DFT results

Within r²SCAN+U, CaFe3Si4O12 (space group C2) is found to have a ΔH$_f$ of -2.70 eV per atom. NaInSe2 (space group R-3m) was studied in r²SCAN+rVV10, where its ΔH$_f$ equals -1.01 eV per atom. a Ni$_4$AlGe$_3$(10$\bar{1}$1) slab (space group #146) (spin-paired calculation) was studied in r2SCAN, where its E$_{surf}$ equals 0.89 J/m2. Within r2SCAN, TiO(SO$_4$) (space group #19) is found to have a calculated density of 2.89 g/cm3, a decomposition energy (negative if stable) of -39 meV atom⁻¹ and an energy of cohesion of 5.32 eV per atom. As measured, TiO(SO4) (phase not stated) has a density of 2.96 g/cm³. Within r²SCAN+rVV10, AlP3O9 (space group Cc) is found to have an incompressibility of 79 GPa. sarcopside-type Ni$_3$(PO$_4$)$_2$ (space group #14) was studied in PBEsol+DMFT at 600 K, paramagnetic, where its largest instantaneous local magnetic moment along one axis from DMFT equals 1.92 μ_B, its largest long-lived local moment of the paramagnet along a single axis from dynamical mean-field theory equals 1.90 μ_B and its DMFT band gap in the paramagnetic phase equals 6.2 eV. Measurements on it find a band gap of 4.74 eV (powder, diffuse reflectance). Sc$_2$Ru (space group #140) was studied in r2SCAN, where its ΔH$_f$ equals -0.44 eV per atom. Within r²SCAN+rVV10, AgFe$_2$InTe$_4$ (space group #121) is found to have a site magnetic moment (max.) of 3.28 μ_B, a J$_s$ of 0.00 T and an energy advantage of parallel spin alignment over the best alternative arrangement of -116 meV per magnetic atom.